First-principles data

Ba(BF4)2 (C2/m)
functional: r2SCAN meta-GGA
net magnetic moment μ: 0.00 μ_B/atom

Nd3Te4 (I-43d)
functional: r2SCAN meta-GGA
formation energy from the elements: -1.68 eV/atom

CaNi4As2 (P42/mnm), (110) surface, no spin
functional: r2SCAN meta-GGA
E_surf: 1.32 J m⁻²

TiV3 (P4/nmm), ISPIN = 1
functional: r2SCAN meta-GGA
calculated density: 5.85 g/cm^3
cohesive energy Ec: 4.63 eV/atom
Fermi-level density of states: 1.618 per eV per atom

Li2Mg3Cl8 (C2/m)
functional: r2SCAN meta-GGA
formation energy from the elements: -2.12 eV/atom

C6H14N4 (C2/c)
functional: r2SCAN+rVV10
formation energy from the elements: -0.07 eV/atom

Y2O2(O2) (C2/m)
functional: DFT (PBEsol)
shear modulus: 53.1 GPa
modulus of elasticity in tension: 143 GPa

MgZr(PO4)2·4H2O (P-1)
functional: the RPA on the volume (on r2SCAN's orbitals)
RPA equilibrium volume: 9.85 Å3/atom
measured: volume 9.85 Å³/atom (diffraction)

Zr2S3 (P21/m), ISPIN = 1
functional: r2SCAN meta-GGA
bulk modulus K: 80 GPa

Ga2AlAsSe2S (Cm)
functional: r2SCAN+rVV10
net magnetic moment μ: 0.00 μ_B/atom

Ca3P14 (P21/c)
functional: HSE06 hybrid DFT
theoretical direct gap Eg^dir: 2.33 eV

Te-I
functional: AFQMC on cohesion (with the RPA's size correction)
auxiliary-field QMC cohesive energy E_coh: 2.359 eV/atom
fraction of the cohesive energy due to electron correlation: 95 %
measured: cohesive energy 197 kJ/mol (atomisation energy)

SrCoRuO5 (C2/c), (100) surface
functional: r2SCAN meta-GGA
E_surf: 0.84 J m⁻²

cubic SrMnO3
functional: r2SCAN+U
max. atomic moment: 2.51 Bohr magnetons
magnetization: 0.00 T
ferromagnetic stabilization energy relative to the lowest competing magnetic order: -75 meV per magnetic atom
measured: ordered moment 2.6 μB (cubic perovskite, for Mn)

KAs4O6(N3) (P6/mmm), reaction: release_N2
functional: the RPA on a reaction (on r2SCAN's orbitals, with some energies from r2SCAN)
remark: from its rivals
RPA N2 release energy: -0.46 eV per molecule

SiTe2 (Ibam), scheme: MBD, parts: chains
functional: HSE06+MBD
interchain binding energy (HSE06+MBD): 108 meV/Å

Ag2SeO4 (Fddd)
functional: HSE06 hybrid DFT
theoretical band-gap energy: 2.07 eV

Ba2MgTeO6 (Fm-3m)
functional: r2SCAN meta-GGA
net magnetic moment μ: 0.00 μ_B/atom

BiNb2O6F (Imma), (112) surface
functional: r2SCAN meta-GGA
E_surf: 0.45 J m⁻²

Tl2BaTe2 (R-3m)
functional: r2SCAN+rVV10
calculated density: 6.97 g/cm^3
energy above the convex hull of competing phases: 19 meV/atom
cohesive energy Ec: 3.42 eV/atom

BaCaP4O12 (P21/c)
functional: HSE06 hybrid DFT
theoretical direct gap Eg^dir: 7.71 eV

Mn2Co3Ga (Cmmm)
functional: r2SCAN meta-GGA
cell volume per atom: 11.8 Å3/atom

Ge2AsS2 (C2/m)
functional: rev-vdW-DF2
net magnetic moment μ: 0.00 μ_B/atom

DyFe6Ga6 (Immm)
functional: r2SCAN meta-GGA
calculated density: 8.26 g/cm^3
energy above the convex hull of competing phases: -11 meV/atom
Fermi-level density of states: 0.40 per eV per atom

Sn2O3 (R-3)
functional: HSE06 hybrid DFT
theoretical band-gap energy: 3.21 eV

BaAg6As2 (P4/mmm)
functional: r2SCAN meta-GGA
net magnetic moment μ: 0.00 μ_B/atom

CaAl2Ge2O8 (P-3)
functional: r2SCAN meta-GGA
formation energy from the elements: -2.66 eV/atom

InGaO3 II
functional: r2SCAN+rVV10
calculated density: 6.76 g/cm^3
energy above the convex hull of competing phases: -6 meV/atom
cohesive energy Ec: 4.88 eV/atom

(110) NdTh8 surface (I4/mmm)
functional: r2SCAN meta-GGA
E_surf: 1.08 J m⁻²

Fe3CoGa (R-3m)
functional: r2SCAN meta-GGA
cell volume per atom: 11.8 Å3/atom

γ-brass Co2Zn11
functional: r2SCAN meta-GGA
bulk modulus K: 115 GPa

Al2O3 (Cmc21)
functional: HSE06 hybrid DFT
theoretical direct gap Eg^dir: 6.06 eV
measured: Al2O3 (α, R-3c): band gap 8.8 eV (direct)